Relaxed structures from a DFT study of Si on S's site in Sb2S3 (Pnma)

They can include metastable forms and reference structures, such as a clean host or a free molecule. Learned potentials proposed many of the starting structures, and made any amorphous part.

A periodic cell (S35Sb24Si, charge -2), relaxed in r2SCAN+rVV10 with forces of up to 0.10 eV/Å left:
60
Lattice="0 0 -11.2231 0 -11.4668 0 -11.522 0 0" pbc="T T T"
Sb -7.734 -10.265 -11.177
Sb -3.821 -10.27 -11.198
Sb -0.018 -10.244 -11.196
Sb -5.752 -6.945 -10.534
Sb -9.681 -6.853 -10.362
Sb -1.83 -6.848 -10.363
S -9.633 -1.485 -10.185
S -5.784 -1.475 -10.21
S -1.932 -1.491 -10.181
S -9.595 -9.169 -9.456
S -1.931 -9.169 -9.467
S -5.746 -9.115 -9.352
Sb -0.016 -2.668 -8.938
Sb -7.698 -2.534 -8.9
Sb -3.869 -2.546 -8.91
S -7.715 -6.195 -8.678
S -3.79 -6.198 -8.674
S -0.001 -6.151 -8.749
S -0.018 -0.59 -7.434
S -7.69 -0.499 -7.436
S -3.862 -0.512 -7.437
Sb -7.663 -8.216 -7.22
Sb -3.82 -8.221 -7.22
Sb -11.496 -8.568 -6.793
S -9.615 -3.443 -6.656
S -5.77 -3.425 -6.656
S -1.915 -3.444 -6.664
S -9.581 -7.18 -5.855
S -5.739 -7.166 -5.916
S -1.877 -7.184 -5.864
Sb -5.792 -1.146 -5.7
Sb -9.73 -1.081 -5.609
Sb -1.873 -1.115 -5.635
Sb -11.509 -4.533 -5.003
Sb -7.702 -4.532 -4.89
Sb -3.822 -4.547 -4.863
Si -11.519 -10.224 -4.677
S -7.669 -10.095 -4.566
S -3.892 -10.095 -4.575
S -0.012 -2.236 -3.981
S -7.677 -2.274 -3.897
S -3.849 -2.278 -3.897
Sb -9.601 -8.981 -3.357
Sb -1.941 -8.997 -3.378
Sb -5.776 -9.011 -3.256
S -9.614 -5.151 -3.167
S -1.896 -5.155 -3.159
S -5.755 -5.2 -3.136
S -5.765 -10.994 -1.729
S -9.585 -10.939 -1.701
S -1.937 -10.949 -1.715
Sb -9.565 -3.154 -1.616
Sb -5.745 -3.169 -1.637
Sb -1.924 -3.161 -1.604
S -3.913 -8.022 -0.957
S 0 -7.999 -0.963
S -7.608 -8.021 -0.937
S -11.496 -4.271 -0.389
S -7.672 -4.286 -0.378
S -3.809 -4.291 -0.368

A periodic cell (S35Sb24Si), relaxed in r2SCAN+rVV10 with forces of up to 0.14 eV/Å left:
60
Lattice="0 0 -11.2231 0 -11.4668 0 -11.522 0 0" pbc="T T T"
Sb -7.516 -10.163 -11.13
Sb -9.537 -6.896 -10.469
Sb -5.697 -6.861 -10.473
Sb -1.886 -6.912 -10.45
S -1.954 -1.45 -10.166
S -9.654 -1.418 -10.201
S -5.812 -1.418 -10.199
S -5.817 -9.207 -9.484
S -9.547 -9.134 -9.414
S -1.833 -9.141 -9.341
Sb -7.73 -2.492 -8.904
Sb -3.888 -2.527 -8.907
Sb -0.017 -2.536 -8.918
S -11.473 -6.258 -8.655
S -7.633 -6.218 -8.679
S -3.842 -6.303 -8.641
Sb -11.482 -8.387 -7.427
S -7.709 -0.485 -7.401
S -3.879 -0.522 -7.392
S -0.026 -0.521 -7.364
Sb -7.585 -8.269 -7.247
Sb -3.785 -8.335 -7.133
S -1.942 -3.446 -6.659
S -9.627 -3.473 -6.642
S -5.793 -3.437 -6.643
S -9.509 -7.175 -5.983
S -1.824 -7.383 -5.881
S -5.692 -7.197 -5.855
Sb -5.811 -1.172 -5.674
Sb -1.942 -1.179 -5.607
Sb -9.722 -1.137 -5.595
Sb -0.017 -4.568 -4.976
Sb -3.857 -4.565 -4.86
Sb -7.724 -4.529 -4.882
S -7.57 -10.054 -4.558
S -3.817 -10.086 -4.543
Si -11.228 -10.458 -4.127
S -0.038 -2.299 -3.964
S -3.86 -2.298 -3.882
Sb -9.459 -8.591 -3.766
S -7.697 -2.293 -3.844
Sb -5.694 -8.884 -3.388
Sb -1.842 -8.936 -3.367
S -9.647 -5.177 -3.154
S -5.761 -5.209 -3.12
S -1.919 -5.215 -3.147
S -10.136 -11.003 -2.241
S -5.692 -10.888 -1.698
S -2.004 -10.94 -1.725
Sb -9.615 -3.193 -1.58
Sb -5.771 -3.19 -1.63
Sb -1.929 -3.244 -1.575
S -0.005 -7.974 -0.958
S -3.804 -7.994 -0.858
S -7.626 -7.947 -0.937
S -11.52 -4.331 -0.308
S -7.687 -4.289 -0.342
S -3.839 -4.312 -0.318
Sb -0.013 -10.32 -0.201
Sb -3.812 -10.317 -0.015

A periodic cell (S35Sb24Si, charge +2), relaxed in r2SCAN+rVV10:
60
Lattice="0 0 -11.2231 0 -11.4668 0 -11.522 0 0" pbc="T T T"
Sb -7.634 -10.271 -11.213
Sb -5.78 -6.915 -10.54
Sb -9.553 -6.883 -10.386
Sb -2.063 -6.865 -10.332
S -9.676 -1.458 -10.239
S -1.967 -1.453 -10.219
S -5.829 -1.446 -10.192
S -5.868 -9.234 -9.527
S -9.635 -9.175 -9.431
S -1.868 -9.175 -9.428
Sb -7.734 -2.536 -8.913
Sb -3.895 -2.547 -8.937
Sb -0.058 -2.532 -8.936
S -7.677 -6.273 -8.698
S -3.885 -6.334 -8.66
S -0.025 -6.287 -8.605
Sb -0.075 -8.444 -7.426
S -7.746 -0.526 -7.4
S -3.875 -0.548 -7.412
S -0.038 -0.517 -7.405
Sb -7.614 -8.384 -7.319
Sb -3.828 -8.42 -7.085
S -5.802 -3.454 -6.67
S -1.96 -3.451 -6.656
S -9.641 -3.413 -6.622
S -9.573 -7.206 -6.067
S -1.898 -7.385 -5.883
S -5.739 -7.251 -5.939
Sb -5.795 -1.195 -5.666
Sb -1.976 -1.203 -5.654
Sb -9.635 -1.16 -5.631
Sb -3.869 -4.597 -4.878
Sb -0.061 -4.562 -4.921
Sb -7.706 -4.514 -4.912
S -3.774 -10.148 -4.594
S -7.611 -10.058 -4.546
S -7.715 -2.271 -3.903
S -3.881 -2.316 -3.919
S -0.055 -2.321 -3.898
Sb -8.712 -7.876 -3.813
Sb -5.657 -8.982 -3.446
Sb -1.939 -8.845 -3.281
S -9.681 -5.164 -3.158
S -5.793 -5.219 -3.145
S -1.956 -5.246 -3.148
Si -10.756 -9.253 -2.891
S -9.909 -10.984 -1.975
S -5.76 -10.952 -1.753
S -1.988 -10.947 -1.776
Sb -5.779 -3.237 -1.6
Sb -1.935 -3.239 -1.613
Sb -9.639 -3.19 -1.503
S -11.464 -8.143 -1.107
S -7.728 -7.997 -0.921
S -3.847 -8.023 -0.897
S -7.703 -4.344 -0.322
S -3.856 -4.329 -0.325
S -0.021 -4.336 -0.32
Sb -3.886 -10.362 -0.073
Sb -0.09 -10.446 -0.007

A periodic cell (S35Sb24Si, charge -1, atomic moments summing to 0.5 μB), relaxed in r2SCAN+rVV10:
60
Lattice="0 0 -11.2231 0 -11.4668 0 -11.522 0 0" pbc="T T T"
Sb -7.708 -10.287 -11.218
Sb -3.83 -10.291 -11.22
Sb -5.752 -6.924 -10.451
Sb -9.622 -6.899 -10.399
Sb -1.896 -6.9 -10.396
S -9.643 -1.474 -10.187
S -5.794 -1.462 -10.203
S -1.944 -1.482 -10.184
S -9.616 -9.18 -9.427
S -1.908 -9.181 -9.412
S -5.752 -9.147 -9.354
Sb -0.024 -2.615 -8.912
Sb -7.71 -2.527 -8.904
Sb -3.871 -2.542 -8.915
S -7.707 -6.225 -8.654
S 0.001 -6.24 -8.664
S -3.804 -6.219 -8.646
S -0.028 -0.558 -7.421
S -7.704 -0.497 -7.422
S -3.876 -0.511 -7.425
Sb -7.649 -8.254 -7.196
Sb -3.844 -8.262 -7.207
Sb -11.496 -8.344 -7.092
S -9.62 -3.428 -6.652
S -1.932 -3.43 -6.658
S -5.78 -3.424 -6.64
S -9.592 -7.182 -5.88
S -5.744 -7.179 -5.889
S -1.874 -7.225 -5.858
Sb -5.799 -1.145 -5.673
Sb -9.693 -1.106 -5.632
Sb -1.919 -1.125 -5.64
Sb -7.705 -4.535 -4.888
Sb -3.84 -4.543 -4.874
Sb -0.005 -4.541 -4.94
Si -0.007 -10.177 -4.742
S -7.67 -10.057 -4.562
S -3.909 -10.074 -4.577
S -0.022 -2.239 -3.954
S -7.701 -2.273 -3.892
S -3.855 -2.273 -3.898
Sb -1.944 -8.952 -3.402
Sb -9.613 -8.906 -3.391
Sb -5.777 -8.959 -3.317
S -9.629 -5.172 -3.152
S -5.767 -5.188 -3.135
S -1.909 -5.172 -3.148
S -9.598 -10.906 -1.762
S -1.932 -10.928 -1.755
S -5.764 -10.947 -1.735
Sb -9.596 -3.188 -1.591
Sb -5.757 -3.174 -1.616
Sb -1.921 -3.188 -1.583
S -0.003 -8 -0.954
S -7.631 -7.999 -0.893
S -3.877 -8.004 -0.899
S -7.676 -4.29 -0.356
S -3.825 -4.299 -0.351
S -11.513 -4.313 -0.344
Sb -0.006 -10.276 -0.02

A periodic cell (S35Sb24Si, charge +1, atomic moments summing to 0.5 μB), relaxed in r2SCAN+rVV10 with forces of up to 0.14 eV/Å left:
60
Lattice="0 0 -11.2231 0 -11.4668 0 -11.522 0 0" pbc="T T T"
Sb -7.526 -10.175 -11.153
Sb -9.539 -6.904 -10.505
Sb -5.692 -6.854 -10.474
Sb -1.862 -6.911 -10.492
S -9.664 -1.419 -10.206
S -5.829 -1.409 -10.177
S -1.977 -1.445 -10.172
S -5.816 -9.211 -9.51
S -9.548 -9.138 -9.433
S -1.834 -9.149 -9.377
Sb -7.749 -2.519 -8.926
Sb -3.898 -2.535 -8.907
Sb -0.039 -2.524 -8.929
S -11.477 -6.262 -8.683
S -3.839 -6.314 -8.673
S -7.615 -6.219 -8.704
Sb -11.512 -8.399 -7.466
S -7.744 -0.513 -7.382
S -3.888 -0.525 -7.386
S -0.039 -0.51 -7.377
Sb -7.552 -8.272 -7.292
Sb -3.789 -8.325 -7.129
S -9.644 -3.448 -6.629
S -5.805 -3.445 -6.633
S -1.958 -3.442 -6.649
S -9.509 -7.171 -6.038
S -1.827 -7.385 -5.892
S -5.689 -7.187 -5.87
Sb -9.681 -1.163 -5.639
Sb -5.811 -1.188 -5.646
Sb -1.985 -1.194 -5.634
Sb -3.891 -4.568 -4.871
Sb -0.048 -4.572 -4.897
Sb -7.727 -4.527 -4.872
S -7.529 -10.042 -4.558
S -3.795 -10.089 -4.527
Si -11.075 -10.34 -3.97
S -7.736 -2.267 -3.876
S -3.874 -2.295 -3.891
S -0.048 -2.315 -3.905
Sb -9.301 -8.449 -3.846
Sb -5.663 -8.881 -3.35
Sb -1.842 -8.993 -3.334
S -9.653 -5.177 -3.127
S -5.79 -5.188 -3.118
S -1.953 -5.226 -3.126
S -10.107 -11.06 -2.173
S -1.988 -10.975 -1.708
S -5.695 -10.899 -1.713
Sb -9.627 -3.179 -1.563
Sb -5.781 -3.184 -1.588
Sb -1.94 -3.23 -1.583
S -11.504 -7.993 -0.957
S -7.651 -7.97 -0.976
S -3.779 -8.021 -0.905
S -7.689 -4.291 -0.32
S -3.868 -4.305 -0.313
S -0.011 -4.311 -0.304
Sb -0.025 -10.323 -0.127
Sb -3.821 -10.33 -0.02

A periodic cell (S35Sb24Si, charge +4), relaxed in r2SCAN+rVV10 with forces of up to 0.14 eV/Å left:
60
Lattice="0 0 -11.2231 0 -11.4668 0 -11.522 0 0" pbc="T T T"
Sb -4.039 -10.333 -11.058
Sb -11.395 -10.519 -10.879
Sb -5.821 -6.974 -10.545
Sb -9.619 -6.958 -10.344
Sb -2.067 -6.92 -10.312
S -9.756 -1.48 -10.216
S -5.853 -1.472 -10.206
S -2.013 -1.511 -10.213
S -5.764 -9.329 -9.509
S -9.705 -9.35 -9.422
S -1.864 -9.212 -9.305
Sb -3.937 -2.555 -8.906
Sb -0.126 -2.573 -8.873
Sb -7.754 -2.505 -8.82
S -7.728 -6.475 -8.719
S -3.902 -6.349 -8.668
S -11.502 -6.345 -8.547
S -7.794 -0.481 -7.384
S -3.944 -0.532 -7.417
S -0.092 -0.514 -7.409
Sb -0.083 -8.49 -7.332
Sb -3.943 -8.425 -7.188
Sb -7.64 -8.475 -6.993
S -5.879 -3.407 -6.667
S -2.026 -3.438 -6.673
S -9.673 -3.379 -6.623
S -1.994 -7.261 -5.966
S -9.553 -7.241 -5.92
S -5.762 -7.212 -5.938
Sb -2.047 -1.189 -5.657
Sb -5.875 -1.152 -5.643
Sb -9.724 -1.129 -5.599
Sb -0.141 -4.506 -4.952
Sb -7.762 -4.446 -4.921
Sb -3.953 -4.544 -4.828
S -3.787 -10.124 -4.478
S -7.605 -9.984 -4.48
S -0.234 -10.005 -4.216
S -3.946 -2.263 -3.906
S -0.103 -2.274 -3.925
S -7.771 -2.227 -3.873
Sb -2.107 -8.469 -3.695
Sb -8.625 -7.7 -3.588
Sb -5.669 -8.974 -3.295
S -9.765 -5.165 -3.178
S -2.005 -5.201 -3.163
S -5.837 -5.225 -3.137
Si -10.47 -9.308 -2.656
S -9.691 -11.08 -1.733
S -5.762 -11.008 -1.721
Sb -5.834 -3.274 -1.568
Sb -1.982 -3.266 -1.504
Sb -9.689 -3.264 -1.445
S -0.109 -8.389 -1.118
S -7.742 -8.149 -0.853
S -3.782 -8.104 -0.862
S -7.753 -4.407 -0.291
S -3.897 -4.39 -0.295
S -0.072 -4.421 -0.271
Sb -7.667 -10.497 -0.054

A periodic cell (S35Sb24Si, charge +3, atomic moments summing to 0.4 μB), relaxed in r2SCAN+rVV10 with forces of up to 0.14 eV/Å left:
60
Lattice="0 0 -11.2231 0 -11.4668 0 -11.522 0 0" pbc="T T T"
Sb -4.04 -10.32 -11.115
Sb -11.414 -10.49 -10.947
Sb -5.811 -6.987 -10.563
Sb -9.609 -6.983 -10.345
Sb -2.027 -6.937 -10.299
S -9.756 -1.475 -10.193
S -5.845 -1.483 -10.178
S -2.016 -1.502 -10.171
S -5.767 -9.352 -9.558
S -9.713 -9.374 -9.439
S -1.848 -9.236 -9.329
Sb -3.936 -2.592 -8.896
Sb -0.123 -2.575 -8.861
Sb -7.751 -2.514 -8.809
S -7.727 -6.49 -8.734
S -3.904 -6.377 -8.684
S -11.505 -6.369 -8.544
S -3.938 -0.566 -7.396
S -7.784 -0.494 -7.367
S -0.085 -0.523 -7.377
Sb -0.026 -8.518 -7.311
Sb -3.924 -8.435 -7.167
Sb -7.68 -8.506 -6.987
S -2.018 -3.456 -6.636
S -9.667 -3.387 -6.589
S -5.877 -3.424 -6.638
S -2.033 -7.227 -5.959
S -9.549 -7.206 -5.917
S -5.751 -7.24 -5.92
Sb -5.854 -1.163 -5.621
Sb -2.037 -1.197 -5.634
Sb -9.717 -1.121 -5.57
Sb -7.754 -4.462 -4.887
Sb -0.116 -4.506 -4.935
Sb -3.931 -4.574 -4.792
S -3.771 -10.128 -4.489
S -7.644 -9.972 -4.538
S -0.244 -9.969 -4.298
S -3.947 -2.273 -3.871
S -0.09 -2.273 -3.903
S -7.763 -2.241 -3.836
Sb -2.194 -8.337 -3.698
Sb -8.638 -7.703 -3.581
Sb -5.66 -8.948 -3.383
S -9.756 -5.156 -3.14
S -5.828 -5.223 -3.098
S -1.983 -5.182 -3.126
Si -10.514 -9.319 -2.735
S -9.7 -11.074 -1.81
S -5.787 -10.988 -1.758
Sb -5.826 -3.247 -1.562
Sb -1.972 -3.234 -1.474
Sb -9.678 -3.23 -1.427
S -0.159 -8.396 -1.186
S -7.759 -8.149 -0.871
S -3.796 -8.086 -0.896
S -7.75 -4.382 -0.28
S -3.884 -4.369 -0.281
S -0.069 -4.393 -0.248
Sb -7.692 -10.51 -0.1

A periodic cell (S35Sb24Si, charge -2), relaxed in r2SCAN+rVV10 with forces of up to 0.12 eV/Å left:
60
Lattice="0 0 -11.2231 0 -11.4668 0 -11.522 0 0" pbc="T T T"
Sb -0.002 -10.38 -11.178
Sb -9.686 -6.967 -10.793
Sb -1.826 -6.965 -10.783
Sb -5.75 -6.802 -10.224
S -9.588 -1.482 -10.134
S -5.79 -1.484 -10.146
S -1.987 -1.48 -10.141
S -9.585 -9.107 -9.514
S -1.923 -9.118 -9.523
S -5.756 -9.14 -9.428
S -11.515 -6.207 -8.876
Sb -7.694 -2.611 -8.881
Sb -3.873 -2.606 -8.895
Sb -0.023 -2.55 -8.888
S -7.601 -6.162 -8.599
S -3.896 -6.176 -8.602
S -7.684 -0.567 -7.382
S -3.865 -0.562 -7.387
S -0.015 -0.52 -7.388
Sb -11.505 -8.142 -7.318
Sb -7.684 -8.197 -7.192
Sb -3.806 -8.204 -7.166
S -5.763 -3.45 -6.565
S -9.615 -3.436 -6.609
S -1.918 -3.436 -6.608
S -9.615 -7.119 -5.936
S -1.862 -7.108 -5.931
S -5.731 -7.219 -5.794
Sb -9.6 -1.159 -5.622
Sb -1.952 -1.16 -5.631
Sb -5.78 -1.104 -5.603
Sb -7.652 -4.553 -4.882
Sb -3.872 -4.548 -4.883
Sb 0 -4.562 -4.836
S -7.648 -10.149 -4.642
S -3.901 -10.128 -4.623
S -0.008 -9.998 -4.535
S -7.709 -2.285 -3.882
S -3.829 -2.283 -3.875
S -0.005 -2.285 -3.859
Sb -5.782 -9.044 -3.447
Sb -9.69 -8.936 -3.176
Sb -1.842 -8.929 -3.174
S -9.598 -5.197 -3.091
S -5.759 -5.167 -3.112
S -1.913 -5.199 -3.09
S -9.572 -11.014 -1.751
S -5.762 -10.995 -1.744
S -1.944 -11.004 -1.742
Sb -9.574 -3.177 -1.579
Sb -1.92 -3.174 -1.59
Sb -5.749 -3.141 -1.574
Si -11.52 -8.086 -1.162
S -7.671 -8.035 -1.054
S -3.848 -8.037 -1.051
S -11.504 -4.252 -0.311
S -7.644 -4.289 -0.338
S -3.845 -4.284 -0.34
Sb -7.671 -10.265 -0.035
Sb -3.856 -10.263 -0.021

A periodic cell (S35Sb24Si), relaxed in r2SCAN+rVV10 with forces of up to 0.17 eV/Å left:
60
Lattice="0 0 -11.2231 0 -11.4668 0 -11.522 0 0" pbc="T T T"
Sb -7.842 -10.137 -11.147
Sb -0.38 -10.489 -10.82
Sb -9.711 -6.919 -10.784
Sb -5.787 -6.842 -10.406
Sb -2.036 -6.994 -10.265
S -1.977 -1.57 -10.153
S -9.581 -1.456 -10.183
S -5.759 -1.473 -10.194
S -5.807 -9.165 -9.486
S -9.591 -9.056 -9.453
S -2.059 -9.298 -9.319
Sb -3.89 -2.656 -8.921
Sb -11.497 -2.588 -8.896
Sb -7.684 -2.566 -8.923
S -3.799 -6.316 -8.654
S -0.074 -6.26 -8.747
S -7.561 -6.126 -8.679
Sb -7.615 -8.195 -7.37
S -3.829 -0.597 -7.409
S -11.5 -0.544 -7.421
S -7.647 -0.538 -7.414
Sb -0.063 -8.249 -7.212
Sb -3.832 -8.441 -6.854
S -9.567 -3.454 -6.639
S -5.736 -3.47 -6.59
S -1.878 -3.446 -6.632
S -9.584 -7.121 -6.034
S -5.704 -7.151 -5.878
S -1.886 -7.174 -5.849
Sb -9.546 -1.185 -5.669
Sb -1.897 -1.183 -5.658
Sb -5.693 -1.159 -5.646
Sb -7.63 -4.53 -4.862
Sb -3.837 -4.549 -4.873
Sb -11.506 -4.545 -4.841
S -7.711 -10.05 -4.651
S -4.005 -10.06 -4.64
S -11.461 -9.964 -4.6
S -11.502 -2.275 -3.88
S -7.666 -2.278 -3.871
S -3.793 -2.269 -3.901
Sb -9.539 -8.653 -3.745
Sb -5.78 -8.931 -3.387
S -9.569 -5.167 -3.095
S -5.721 -5.181 -3.118
S -1.878 -5.22 -3.105
Sb -1.63 -8.895 -2.991
S -5.895 -10.955 -1.83
S -1.942 -11.052 -1.687
S -9.877 -10.347 -1.651
Sb -9.551 -3.153 -1.575
Sb -5.697 -3.171 -1.566
Sb -1.871 -3.212 -1.585
Si -11.167 -8.565 -1.153
S -3.862 -8.089 -1.033
S -7.663 -7.884 -0.939
S -11.457 -4.294 -0.325
S -7.612 -4.28 -0.34
S -3.788 -4.333 -0.328
Sb -4.075 -10.36 -0.149

A periodic cell (S35Sb24Si, charge -1, atomic moments summing to 0.6 μB), relaxed in r2SCAN+rVV10:
60
Lattice="0 0 -11.2231 0 -11.4668 0 -11.522 0 0" pbc="T T T"
Sb -1.82 -6.97 -10.642
Sb -9.661 -6.9 -10.643
Sb -5.745 -6.85 -10.336
S -5.785 -1.461 -10.158
S -9.59 -1.453 -10.14
S -1.981 -1.47 -10.142
S -5.762 -9.167 -9.473
S -1.912 -9.155 -9.477
S -9.627 -9.114 -9.52
Sb -7.694 -2.588 -8.906
Sb -3.871 -2.584 -8.897
Sb -0.021 -2.541 -8.9
S -0.001 -6.203 -8.819
S -7.605 -6.196 -8.665
S -3.876 -6.205 -8.674
S -7.677 -0.564 -7.371
S -3.863 -0.55 -7.374
S -0.01 -0.523 -7.381
Sb -11.506 -8.198 -7.283
Sb -7.673 -8.228 -7.195
Sb -3.816 -8.226 -7.197
S -5.755 -3.457 -6.562
S -9.605 -3.442 -6.605
S -1.919 -3.447 -6.612
S -9.594 -7.122 -5.963
S -5.738 -7.186 -5.857
S -1.886 -7.14 -5.939
Sb -9.605 -1.174 -5.62
Sb -1.945 -1.177 -5.639
Sb -5.793 -1.136 -5.603
Sb -7.653 -4.552 -4.871
Sb -3.858 -4.551 -4.864
Sb -11.516 -4.565 -4.833
S -7.61 -10.098 -4.634
S -3.853 -10.049 -4.581
S -0.011 -10.004 -4.569
S -7.698 -2.285 -3.869
S -3.822 -2.294 -3.854
S -0.002 -2.294 -3.856
Sb -5.783 -8.973 -3.403
Sb -1.862 -8.99 -3.22
Sb -9.694 -8.899 -3.224
S -9.593 -5.197 -3.092
S -5.756 -5.183 -3.104
S -1.899 -5.213 -3.083
S -9.593 -10.976 -1.787
S -5.779 -10.954 -1.755
S -1.955 -11.034 -1.767
Sb -9.575 -3.175 -1.581
Sb -5.737 -3.164 -1.57
Sb -1.912 -3.188 -1.588
Si -11.484 -8.03 -1.161
S -7.706 -8.006 -1.03
S -3.826 -8.04 -1.017
S -11.491 -4.254 -0.297
S -7.648 -4.289 -0.327
S -3.831 -4.297 -0.322
Sb -0.057 -10.379 -0.008
Sb -7.728 -10.259 -0.041
Sb -3.911 -10.282 -0.019

A periodic cell (S35Sb24Si, charge +2), relaxed in r2SCAN+rVV10 with forces of up to 0.17 eV/Å left:
60
Lattice="0 0 -11.2231 0 -11.4668 0 -11.522 0 0" pbc="T T T"
Sb -4.085 -10.521 -11.204
Si -1.684 -8.092 -10.898
Sb -5.637 -6.935 -10.458
Sb -9.436 -6.843 -10.399
S -1.902 -1.479 -10.252
S -5.709 -1.421 -10.292
S -9.582 -1.402 -10.248
Sb -1.725 -5.641 -9.904
S -5.731 -9.226 -9.509
S -9.671 -9.135 -9.547
S -2.006 -9.331 -9.186
Sb -3.825 -2.553 -9.013
Sb -11.475 -2.535 -8.99
Sb -7.671 -2.491 -8.987
S -7.611 -6.292 -8.729
S -3.876 -6.217 -8.555
S -11.285 -6.15 -8.433
S -3.821 -0.567 -7.436
S -11.495 -0.55 -7.434
S -7.624 -0.5 -7.45
Sb -11.514 -8.378 -7.172
Sb -3.786 -8.374 -7.21
Sb -7.649 -8.372 -7.148
S -5.725 -3.467 -6.678
S -1.884 -3.476 -6.687
S -9.535 -3.435 -6.733
S -9.535 -7.258 -5.893
S -1.886 -7.304 -5.885
S -5.809 -7.244 -5.9
Sb -9.578 -1.199 -5.719
Sb -5.714 -1.206 -5.715
Sb -1.883 -1.225 -5.69
Sb -11.471 -4.571 -4.947
Sb -7.615 -4.576 -4.943
Sb -3.784 -4.592 -4.945
S -11.47 -10.102 -4.658
S -3.826 -10.057 -4.568
S -7.708 -10.003 -4.469
S -11.466 -2.303 -3.967
S -7.637 -2.329 -3.9
S -3.798 -2.335 -3.942
Sb -1.867 -9.052 -3.365
Sb -9.656 -8.785 -3.445
Sb -5.733 -8.874 -3.339
S -9.548 -5.216 -3.191
S -5.712 -5.246 -3.19
S -1.845 -5.223 -3.203
S -1.935 -11.093 -1.849
S -5.808 -10.897 -1.78
S -9.766 -10.765 -1.765
Sb -9.482 -3.199 -1.713
Sb -5.718 -3.224 -1.712
Sb -1.857 -3.189 -1.696
S -7.668 -7.941 -0.96
S -3.556 -8.116 -0.83
S -11.438 -4.284 -0.411
S -7.615 -4.298 -0.381
S -3.769 -4.329 -0.425
Sb -0.206 -10.353 -0.125
Sb -7.9 -10.224 -0.005

A periodic cell (S35Sb24Si, charge +1, atomic moments summing to 0.5 μB), relaxed in r2SCAN+rVV10 with forces of up to 0.20 eV/Å left:
60
Lattice="0 0 -11.2231 0 -11.4668 0 -11.522 0 0" pbc="T T T"
Si -1.663 -8.113 -10.86
Sb -5.648 -6.951 -10.401
Sb -9.38 -6.864 -10.38
S -1.912 -1.495 -10.26
S -9.581 -1.425 -10.252
S -5.731 -1.439 -10.283
Sb -1.747 -5.672 -9.868
S -5.708 -9.259 -9.517
S -9.66 -9.146 -9.523
S -2.001 -9.344 -9.141
Sb -11.488 -2.556 -9.011
Sb -3.841 -2.561 -9.003
Sb -7.67 -2.527 -8.983
S -7.587 -6.324 -8.691
S -3.857 -6.229 -8.504
S -11.316 -6.133 -8.397
S -11.505 -0.574 -7.457
S -3.82 -0.559 -7.454
S -7.64 -0.518 -7.461
Sb -11.51 -8.387 -7.229
Sb -3.787 -8.421 -7.143
Sb -7.644 -8.469 -6.995
S -1.894 -3.474 -6.689
S -9.548 -3.447 -6.727
S -5.729 -3.448 -6.691
S -9.56 -7.26 -5.887
S -1.861 -7.333 -5.864
S -5.795 -7.215 -5.886
Sb -9.573 -1.205 -5.718
Sb -5.721 -1.159 -5.709
Sb -1.888 -1.213 -5.713
Sb -7.613 -4.551 -4.959
Sb -11.48 -4.589 -4.926
Sb -3.806 -4.562 -4.948
S -11.463 -10.168 -4.706
S -3.864 -10.067 -4.618
S -7.639 -9.984 -4.558
S -11.477 -2.312 -3.965
S -7.647 -2.293 -3.935
S -3.805 -2.309 -3.944
Sb -5.712 -8.87 -3.461
Sb -1.724 -9 -3.41
Sb -9.883 -8.707 -3.429
S -9.539 -5.196 -3.193
S -5.725 -5.212 -3.193
S -1.872 -5.212 -3.199
S -1.901 -11.068 -1.868
S -5.817 -10.879 -1.796
S -9.755 -10.732 -1.77
Sb -9.491 -3.185 -1.692
Sb -5.723 -3.203 -1.695
Sb -1.867 -3.173 -1.697
S -7.668 -7.912 -0.921
S -3.51 -8.105 -0.817
S -11.44 -4.282 -0.431
S -7.62 -4.308 -0.386
S -3.79 -4.311 -0.429
Sb -0.179 -10.367 -0.135
Sb -4.063 -10.5 -0.045
Sb -7.861 -10.218 -0.024

A periodic cell (S35Sb24Si, charge +4), relaxed in r2SCAN+rVV10 with forces of up to 0.11 eV/Å left:
60
Lattice="0 0 -11.2231 0 -11.4668 0 -11.522 0 0" pbc="T T T"
Sb -0.084 -10.725 -11.05
Sb -5.787 -6.99 -10.633
Sb -9.621 -6.882 -10.379
Sb -1.94 -6.878 -10.363
S -5.772 -1.425 -10.236
S -9.62 -1.531 -10.145
S -1.902 -1.503 -10.146
S -9.752 -9.218 -9.604
S -1.833 -9.219 -9.595
S -5.784 -9.168 -9.486
Sb -7.643 -2.656 -9.071
Sb -3.874 -2.625 -9.068
S -7.798 -6.287 -8.748
S -3.758 -6.284 -8.743
S -0.028 -6.241 -8.661
Sb -11.518 -2.612 -8.734
S -7.611 -0.652 -7.378
S -3.877 -0.639 -7.382
S -11.504 -0.564 -7.34
Sb -7.712 -8.314 -7.196
Sb -3.848 -8.327 -7.208
Sb -0.008 -8.319 -7.147
S -9.583 -3.483 -6.612
S -1.901 -3.48 -6.603
S -5.714 -3.594 -6.477
S -5.772 -7.177 -6.026
S -9.616 -7.199 -5.89
S -1.925 -7.233 -5.877
Sb -5.739 -1.157 -5.734
Sb -9.551 -1.202 -5.593
Sb -1.898 -1.192 -5.591
Sb -11.484 -4.499 -5.043
Sb -7.522 -4.596 -4.871
Sb -3.885 -4.577 -4.861
S -0.03 -10.081 -4.636
S -7.771 -10.019 -4.508
S -3.809 -10.004 -4.511
S -11.507 -2.298 -3.905
S -7.723 -2.391 -3.793
S -3.739 -2.379 -3.765
Sb -9.683 -8.88 -3.409
Sb -1.887 -8.863 -3.423
Sb -5.784 -8.924 -3.199
S -5.725 -5.229 -3.08
S -1.736 -5.281 -2.918
S -9.726 -5.246 -2.932
S -5.796 -10.969 -1.781
S -1.842 -10.85 -1.693
S -9.761 -10.834 -1.685
Si -11.474 -6.045 -1.677
Sb -1.956 -3.078 -1.65
Sb -9.486 -3.057 -1.63
Sb -5.724 -3.126 -1.596
S -7.7 -8.01 -1.005
S -3.889 -8.028 -1.025
S -11.456 -4.262 -0.32
S -7.641 -4.23 -0.329
S -3.805 -4.227 -0.327
Sb -7.768 -10.296 -0.021
Sb -3.893 -10.306 -0.033
